We ran r2SCAN+D4 on CeCoIn5 [P4/mmm] and found that its average volume per atom is 22.7 Å³ per atom. Experiment gives it a volume of 22.80 Å³/atom (diffraction).
When hexagonal Mn₂Mo₃O₈ [P6₃mc] is calculated with r2SCAN+U, the computed direct gap Eg^dir is 1.98 eV.
When cubic CeIn₃ [Pm3̄m] is calculated with r2SCAN, the lattice constant a is 4.701 Å. Experimentally, it has a = 4.689 Å.
We ran BLYP on antifluorite dimagnesium stannide and found that its bulk elastic modulus is 36 GPa. As measured, it has a bulk modulus of 41 GPa.
We ran revTPSS on cubic mercury chromium selenide [Fd3̄m] and found that its lattice constant a is 10.789 Å. Experimentally, it has a = 10.743 Å (spinel).
When monoclinic Li₂O₆TeW [P2₁/c] is calculated with BLYP, the formation enthalpy is -1.98 eV per atom.
When hcp rhenium [P6₃/mmc] is calculated with LDA, the bulk elastic modulus is 408 GPa. Measurements on it find a bulk modulus of 372 GPa (298 K, isothermal).
When LuCo3 [R-3m] is calculated with rev-vdW-DF2, the average volume per atom is 13.7 Å³ per atom.
We ran BEEF-vdW on Pb2O3 [P21/c] and found that its formation enthalpy is -0.97 eV per atom. Experiment gives it a formation enthalpy of -491.7 kJ/mol, or -1.019 eV/atom (298 K).
We ran r2SCANh on tetragonal InPS₄ [I4̄] (structure relaxed at the r²SCAN level) and found that its computed Eg is 3.50 eV. Experiment gives InPS4 (I-4) a band gap of 3.44 eV.
We ran vdW-DF3-opt2 on beta-carborundum and found that its G_iso is 188 GPa, its aggregate Young's modulus is 438 GPa, its effective isotropic Poisson ratio is 0.162, its elastic tensor component C11 is 387 GPa, its elastic tensor component C12 is 130 GPa and its elastic tensor component C13 is 130 GPa. As measured, it has a shear modulus of 192 GPa (zinc blende (3C, beta), quoted earlier experiment), a Young's modulus of 440 GPa (3C), a Poisson's ratio of 0.181 (cubic, polycrystal, 293 K), a C11 of 399 GPa (3C, Brillouin spectroscopy) and a C12 of 146 GPa (β (zincblende)).
When Pb7Bi4Se13 [C2/m] is calculated with BLYP (remark: it relaxed far from the starting structure), the lattice constant a is 14.771 Å, the b lattice parameter is 4.389 Å, the lattice parameter c is 25.050 Å and the beta is 97.14 degrees. When it is measured, a = 13.991, b = 4.262, c = 23.432 Å (300 K, on the paper's own axes).
When YAg2 [I4/mmm] is calculated with HSE06, the lattice constant a is 3.735 Å and the lattice parameter c is 9.264 Å. Experimentally, YAg2 (I4/mmm) has a = 3.701, c = 9.201 Å (MoSi2 type).
When trigonal dilithium hexafluorozirconate is calculated with vdW-DF3-opt2, the formation enthalpy is -3.58 eV per atom.
When α-copper(I) gallium oxide is calculated with BLYP, the lattice constant a is 3.061 Å and the lattice parameter c is 17.428 Å. Experiment gives it a = 2.977, c = 17.171 Å (delafossite).
When Fe2B2O5 [P-1] is calculated with rev-vdW-DF2 (remark: in its own antiferromagnetic order), the total magnetic moment per atom is 0.00 μB per atom.
When half-Heusler BiLuPt [F4̄3m] is calculated with RPBE, the lattice constant a is 6.737 Å. When BiLuPt (F-43m) is measured, a = 6.586 Å (295 K, powder X-ray diffraction refinement).
We ran rev-vdW-DF2 on PtAs2 [Pa-3] and found that its G_iso is 86.3 GPa, its aggregate Young's modulus is 215 GPa, its effective isotropic Poisson ratio is 0.245, its elastic tensor component C11 is 300 GPa, its elastic tensor component C12 is 61.2 GPa and its elastic tensor component C13 is 61.2 GPa.
When cubic chromium monosilicide [P2₁3] is calculated with r2SCAN, the formation enthalpy is -0.17 eV per atom. In experiments on it, the formation enthalpy is -53.3 kJ/mol (298 K, Knudsen effusion mass spectrometry).
We ran vdW-DF-cx on tetragonal thorium oxide selenide [P4/nmm] and found that its average volume per atom is 18.8 Å³ per atom. As measured, it has a volume of 18.88 Å³/atom (100 K, diffraction).
When monoclinic calcium titanosilicate [C2/c] is calculated with HSE06, the bulk elastic modulus is 136 GPa. When CaTiSiO5 (C2/c) is measured, the bulk modulus is 131.4 GPa (titanite A2/a, isothermal, high-pressure A2/a phase, fit to data above 3.6 GPa, K' fixed at 4, high-pressure X-ray diffraction).
When rhombohedral sodium metaborate [R3̄c] is calculated with HSEsol, the average volume per atom is 10.6 Å³ per atom. Measurements on NaBO2 (R-3c) find a volume of 11.08 Å³/atom (diffraction).
When tetragonal Au₂Lu [I4/mmm] is calculated with r2SCAN, corrected for spin-orbit coupling, the formation enthalpy is -0.93 eV per atom.
We ran HSE06 on rutile zinc(II) fluoride and found that its G_iso is 38.6 GPa, its aggregate Young's modulus is 103 GPa, its effective isotropic Poisson ratio is 0.340, its elastic tensor component C11 is 126 GPa, its elastic tensor component C12 is 91.6 GPa and its elastic tensor component C13 is 88.7 GPa. Measurements on it find a shear modulus of 39.33 GPa (rutile, 298 K, Hill average of single-crystal constants, ultrasonic pulse), a Poisson's ratio of 0.334 (rutile, 296 K, Hill average from single-crystal elastic constants, ultrasonic pulse), a C11 of 125.5 GPa, a C12 of 91.8 GPa and a C13 of 83 GPa.